Computed values

Crystal; Space group; measured; Functional; Length of lattice vector a [Å]; Lattice parameter b [Å]; Lattice constant c [Å]
Ba4B11O20F; Cmc21; a = 18.811, b = 10.715, c = 8.603 Å (296 K, diffraction, on the paper's own axes); HSE06; 18.868; 10.768; 8.672